Computed values

crystal & space group & theory & remark & formation enthalpy [eV per atom] & experiment \\
\hline
Sr7Mg & P-6m2 & PET-OMat-S (machine-learned potential) & - & 0.05 & - \\
InGa2Al3As6 & Cm & LDA & doubtful: it includes the strain energy of another functional's geometry & -0.35 & - \\
cubic CaCd$_{3}$ & Pm$\bar{3}$m & PBEsol & - & -0.23 & CaCd3 (phase not stated): formation enthalpy -126 kJ/mol \\
rocksalt SnTe & Fm$\bar{3}$m & PBEsol & - & -0.28 & formation enthalpy -60.6 kJ/mol (give or take 0.043, at 298 K, by mass spectrometry of the vapour) \\
BiSbSe2Te & R3m & SevenNet-0+D3(BJ) (machine-learned potential) & - & -0.29 & - \\
cubic Ti$_{4}$Pt$_{4}$SnPb$_{3}$ & P$\bar{4}$3m & PBEsol & - & -0.60 & - \\
rhombohedral Nb$_{6}$Fe$_{7}$ & R$\bar{3}$m & SevenNet-l3i5 (machine-learned potential) & - & -0.17 & - \\
orthorhombic Mn$_{2}$ZnS$_{3}$ & Immm & PBEsol & not the ground state & -0.47 & - \\
B2 ZrOs & - & PET-MAD-S 1.6 (machine-learned potential) & - & -0.62 & - \\
monoclinic CaLaCu$_{4}$Ge$_{4}$ & C2/m & PET-OMAD-S (machine-learned potential) & - & -0.50 & - \\
hexagonal MoPI & P6$_{3}$mc & r2SCAN & doubtful: it includes the strain energy of another functional's geometry & -0.02 & - \\
monoclinic Ga$_{2}$InN$_{3}$ & P2$_{1}$/m & PET-OMat-S (machine-learned potential) & - & 0.02 & - \\
Ti3SeS2 & Cm & RPBE & doubtful: it includes the strain energy of another functional's geometry & -1.23 & - \\
rhombohedral CdSnPSb & R3m & PBE & - & -0.05 & - \\
monoclinic ordered W$_{0.5}$Mo$_{0.5}$Si$_{2}$ & C2/m & PBE & doubtful: it includes the strain energy of another functional's geometry & -0.41 & - \\
B1 SrSe & - & LAK & doubtful: it includes the strain energy of another functional's geometry & -2.30 & formation enthalpy -385.8 kJ/mol (298 K) \\
tetragonal ordered Sn$_{0.5}$Si$_{0.5}$O$_{2}$ & P$\bar{4}$2$_{1}$m & PBEsol+D3(BJ) & doubtful: it includes the strain energy of another functional's geometry & -2.15 & - \\
rhombohedral ordered NiS$_{0.5}$Te$_{0.5}$ & R3m & PBE+D3(BJ) & - & -0.23 & - \\
rhombohedral GaAsP$_{2}$Se$_{6}$ & R3 & r2SCAN+rVV10 & doubtful: it includes the strain energy of another functional's geometry & -0.08 & - \\
SrPd2BiP & I4mm & r2SCAN & - & -0.70 & - \\
orthorhombic ordered Hf$_{0.5}$Zr$_{0.5}$O$_{2}$ & Cmmm & LDA & doubtful: it includes the strain energy of another functional's geometry & -3.85 & - \\
trigonal TaW$_{3}$CN$_{3}$ & P3m1 & r2SCAN & - & -0.43 & - \\
Ga4P3N & P-43m & PBE & doubtful: it includes the strain energy of another functional's geometry & -0.24 & - \\
B1 ZrC & - & PBE & - & -0.93 & formation enthalpy -47.8 kcal/mol \\
orthorhombic ordered In$_{0.25}$Ga$_{0.75}$Sb & Amm2 & r2SCAN & - & -0.21 & - \\
hexagonal HfGa & P$\bar{6}$m2 & PBE & - & -0.25 & - \\
HfZr2TiN4 & P2/m & PBE & - & -1.80 & - \\
rhombohedral PtNiTe$_{2}$ & R3m & LDA & - & -0.11 & - \\
orthorhombic W$_{2}$MoSi$_{6}$ & C222 & PBEsol & - & -0.45 & - \\
KCrF3 & C2/m & LDA & doubtful: it includes the strain energy of another functional's geometry & -2.61 & - \\
monoclinic RuNiGe$_{2}$ & P2$_{1}$ & PBEsol & - & -0.34 & - \\
Ga3Al4PAs6 & Cm & MACE-MPA-0 (machine-learned potential) & - & -0.44 & - \\